Simulation summary

With strained cells' levels (r2SCAN, without spin-orbit coupling), we obtain for ScInTe3 [Cmc2_1, orthorhombic] an electron deformation potential of 1.6 eV.
With r2SCAN, we obtain for InGeS3 [P-31m] an electronic dielectric permittivity εel (r2SCAN meta-GGA) of 6.58.
Calculations on chalcopyrite CaGeN2 with rev-vdW-DF2 yield a cell volume per atom of 13.2 A^3/atom.
Calculations on Y3Sb2Te [P-3m1] with r2SCAN yield a bulk modulus K of 63 GPa.
Calculations on BaGdO2 [R-3m] with r2SCAN, with independent particles yield an imaginary refractive index k of the film at 193 nm of 0.62, a refractive index n of the film at 193 nm of 2.16 and a thickness for OD 3 at 193 nm of 170 nm.
With HSEsol, we obtain for SrZn2O3 [Cmc2_1, orthorhombic] a calculated lowest direct bandgap of 3.29 eV, a calculated Eg (with SOC) of 3.28 eV, a mass per unit volume of 5.33 g cm⁻³ and an energy above the convex hull of competing phases of 20 meV atom⁻¹.
Calculations on ZnGeO3 ilmenite with rev-vdW-DF2 yield a mass per unit volume of 6.12 g cm⁻³ and an energy above the convex hull of competing phases of 16 meV atom⁻¹.
Calculations on SrSn4 [Cmcm, orthorhombic] with r2SCAN yield a mass per unit volume of 6.44 g cm⁻³, an energy above the convex hull of competing phases of 69 meV atom⁻¹, a cohesive energy of the solid of 3.26 eV atom⁻¹ and a DOS(EF) of 0.46 per eV per atom.
Calculations on AgIn5Se8 [P-42m, tetragonal] with derived from AMSET without the carriers' screening of phonons (r2SCAN's bands fitted to HSE06's, with spin-orbit coupling), and from the phonons' Boltzmann equation (r2SCAN+rVV10) yield a maximum n-type thermoelectric figure of merit at 600 K (κL scaled from 300 K) of 0.23.
With r2SCAN, we obtain for a HoTl(211) slab [Pm-3m, cubic] a work function Φ of 3.35 eV.
With r2SCAN, we obtain for a MgZnSe2(122) slab [Pmn2_1, orthorhombic] a surface energy per unit area of 0.48 J m-2.
Calculations on a LaAgSb2(111) slab [P4/nmm, tetragonal] with r2SCAN yield a work function Φ of 3.86 eV.
Calculations on V6GaC4 [Cmcm] with PBEsol with the coupling to phonons yield a Sommerfeld coefficient of 16.04 mJ/(mol K²).
With phonons alone in r2SCAN, at 300 K, we obtain for Sc3Cu4Si4 [Immm, orthorhombic] a mean free path of conduction electrons at 300 K with the r2SCAN meta-GGA of 18.3 nm.
Calculations on an Y11Ag4In9(001) slab [Cmmm, orthorhombic] with r2SCAN yield a surface energy per unit area of 1.23 J m-2.
Calculations on chalcopyrite MgSiP2 with Boltzmann equation in r2SCAN yield a ratio of coherence conductivity κc to total lattice thermal conductivity κL at 300 K (BTE with the r2SCAN functional) of 0.85 %, a κph anisotropy ratio (max/min, 300 K, r2SCAN-BTE) of 1.02, a κ_lat along the lowest-conductivity axis (T = 300 K, BTE, r²SCAN) of 26.11 W m-1 K-1, a r2SCAN BTE mode-averaged phonon linewidth normalized by frequency at 300 K of 0.58 %, a Tr(κL)/3 at 300 K from DFT (r2SCAN) and the Boltzmann transport equation of 26.46 W m-1 K-1 and a r²SCAN κl,avg at T = 300 K and grain size d = 20 nm of 5.7 W m-1 K-1.
With r2SCAN+rVV10, we obtain for a C2F4(011) slab [P2_1/c, monoclinic] a surface energy per unit area of 0.11 J m-2.
Calculations on sodalite-type Ca4Al6O13 with r2SCAN+rVV10 yield a mass per unit volume of 2.61 g cm⁻³, an energy above the convex hull of competing phases of 71 meV atom⁻¹ and a cohesive energy of the solid of 6.28 eV atom⁻¹. In experiments on it, the density is 2.5 g/cm³ (sodalite type, single crystal, directly measured density).
With r2SCAN, we obtain for TcCoSi4 [I4/mcm, tetragonal] a bulk modulus K of 194 GPa.
Calculations on CsReO4 [I4_1/a, tetragonal] with r2SCAN yield a frequency of the most intense Raman mode in the 120–400 cm⁻¹ range of 341 1/cm, an absolute Raman efficiency of the dominant line in the 120–400 cm⁻¹ window of 53.1 10⁻⁹ per cm and steradian, a peak area of the strongest Raman mode in the 120–400 cm⁻¹ region normalized to the area of the entire spectrum of 16 % and a total Raman scattering efficiency in the 120–400 cm⁻¹ range (excluding LO modes) of 126.2 10⁻⁹ per cm and steradian.
With r2SCAN, we obtain for the (100) surface of CuNi2O4 [Fd-3m] a surface energy per unit area of 0.99 J m-2.
Calculations on LuHf5Si4 [Amm2, orthorhombic] with r2SCAN yield a ΔEf of -0.79 eV atom⁻¹.
Calculations on a Mg2C3(010) slab [C2/m, monoclinic] with r2SCAN yield a surface energy per unit area of 0.77 J m-2.
With r2SCAN, we obtain for a CaTi(BO3)2(10-17) slab [R-3, rhombohedral] a surface energy per unit area of 0.89 J m-2.
Calculations on Ag3VO4 [I-42m] with r2SCAN yield an electronic dielectric permittivity εel (r2SCAN meta-GGA) of 5.00.
Calculations on Li2CoSiO4 [Pna21] with HSE06, on the structure from r2SCAN+U yield a clamped-ion dielectric permittivity ε(∞) of 2.87.
Calculations on Fe4GaAl3 [Pmmm, orthorhombic] with r2SCAN yield a mass per unit volume of 6.08 g cm⁻³, an energy above the convex hull of competing phases of -4 meV atom⁻¹, a cohesive energy of the solid of 4.26 eV atom⁻¹ and a DOS(EF) of 0.22 per eV per atom.
With r2SCAN, we obtain for Ge3Te4 [P1, triclinic] a bulk modulus K of 25 GPa.
Calculations on a cubic Rb2GeF6(551) slab with r2SCAN yield a surface energy per unit area of 0.19 J m-2.
Calculations on A15 V3As [Pm-3n] with r2SCAN yield an ω_log (r2SCAN) of 29.0 meV, a r2SCAN London penetration depth λL in the clean limit of 103 nm, an intrinsic coherence length ξ0 from r²SCAN of 406 nm and a λ⟨ω²⟩ (r2SCAN) of 383 meV².
Calculations on cubic Co3O4 with r2SCAN yield a cell volume per atom of 9.3 A^3/atom. In the lab, it shows a volume of 9.43 Å³/atom (301 K, diffraction).
Calculations on La2TiO5 [Cmcm, orthorhombic] with r2SCAN yield a lattice thermal conductivity along the a axis at 300 K from the Boltzmann transport equation with r2SCAN of 4.68 W m-1 K-1, a b-axis lattice thermal conductivity at 300 K from the Boltzmann transport equation with r2SCAN of 1.76 W m-1 K-1, a κL,c(300 K) from DFT (r2SCAN) + phonon BTE of 2.90 W m-1 K-1, a r2SCAN BTE mean free path Λ50 at 50% thermal conductivity accumulation at 300 K of 10.3 nm, a directionally averaged lattice thermal conductivity κl at 300 K for a monoisotopic composition (Peierls–Boltzmann equation, r2SCAN) of 3.11 W m-1 K-1 and a four-phonon scattering fraction for heat-carrying modes at 300 K from the Boltzmann transport equation with r2SCAN of 12.5 %.